Calculated properties

[r²SCAN] hexagonal Mn3IrCu2Al3 (P-62m), at p = 12 GPa: net moment = 1.2 μB per atom
[GGA-PBEsol] rhombohedral Ga4BAs4Sb (R3m): volume = 22 Å³ per atom
[GGA-PBEsol] trigonal NaGeBiTe3 (P3m1), uniaxially strained by +2% along [0001]: mean electron mass = 0.15 electron masses
[r²SCAN] tetragonal Cs2PtF5 (P4/mmm), in the Fr2PtF5 lattice: density of states within about 0.2 eV of the Fermi level = 0.063 states/eV per atom
[SG4] orthorhombic aluminum antimonide (Cmcm): density of states within about 0.2 eV of the Fermi level = 0.321 states/eV per atom, mean Fermi velocity = 8.979 10⁵ m/s
[LDA] orthorhombic La2MnCuSi4 (Amm2): net moment = 0.3 μB per atom
[SOGGA] Pb2Bi2S5 (P-3m1), P-3m1 order with 0% unlike pairs: density of states within about 0.4 eV of the Fermi level = 0.442 states/eV per atom
[GGA-PBEsol] tetragonal CrAu4 (I4/m), parallel (FM) spin order: volume = 16 Å³ per atom
[r²SCAN] orthorhombic Ga4NAs3 (Pmm2): density = 5.523 g/cm³, mean distance to the nearest neighbour = 2.214 Å, lattice constant a = 3.813 Å, lattice constant b = 7.689 Å, lattice constant c = 5.308 Å
[r²SCAN] rhombohedral Zn2LaBiO6 (R-3), +3.6% [11-20]/[1-100] shear strain: energy relative to the unstrained cell = 3.353 meV/atom, shear stress = 2.076 GPa
[GGA-PBEsol] tetragonal Sc4ZrCd5 (P4/mmm): energy of formation = -0.3 eV per atom
[HSE06+D3] rhombohedral COTe (R3m): calculated band gap = 4.0 eV
[GGA-PBEsol] orthorhombic BaCaCdAs2 (Cmc21): energy of formation = -1.0 eV per atom
[r²SCAN] orthorhombic V2Ir5Mn (Amm2), in the Ta2Ir5Mn lattice (remark: doubtful): density of states within about 0.2 eV of the Fermi level = 0.673 states/eV per atom, spin polarisation near the Fermi level = -15.97 %, largest spin moment on one atom = 3.639 μB
[r²SCAN] monoclinic FrK2AgAu2Sb2 (C2/m): energy of formation = -0.5 eV per atom
[r²SCAN] tetragonal silica (I41/amd), I41/amd symmetry prior to optimization (remark: without LO-TO splitting): top optical phonon = 1259 cm⁻¹ [measured: SiO2 (rutile (stishovite), P42/mnm): highest zone-centre phonon 967 cm⁻¹ (Raman scattering)]
[r²SCAN] rhombohedral Mo3AsP2 (R32), R32 configuration, 42% heteroatomic pairs: energy of formation = -0.6 eV per atom
[HSE06+D3(BJ)] triclinic C3H6N8O6 (P-1), at p = 1 GPa: lowest optical phonon at the zone centre (negative if imaginary) = 40.35 cm⁻¹
[r²SCAN+rVV10] monoclinic Mg2Sn3ZnO6 (Pm): calculated band gap = 1.3 eV
[SevenNet-l3i5+D3(BJ) (machine-learned potential)] triclinic C5H8BrIN2OS (P-1): volume = 13 Å³ per atom [measured: volume 13.41 Å³/atom (294 K, diffraction)]
[r²SCAN] IrAl8 (I4/mmm): lattice constant a = 8.360 Å, lattice constant c = 3.919 Å, density = 4.947 g/cm³, mean distance to the nearest neighbour = 2.707 Å, shortest distance from Al to its first shell of neighbours = 2.685 Å, longest distance from Al to its first shell of neighbours = 2.909 Å
[HSE06+D3] orthorhombic GaNbF8 (Cmmm): median energy of the optical transitions = 12.96 eV
[Stillinger-Weber (force field)] orthorhombic Hg6SSe2Te3 (Pmm2), in the Cd6SSe2Te3 lattice: bulk modulus = 48 GPa
[GGA-PBEsol] rhombohedral Pd3Pt2Ni3 (R3m), spins antiparallel between neighbouring (11-20) planes: density = 13.83 g/cm³, mean distance to the nearest neighbour = 2.589 Å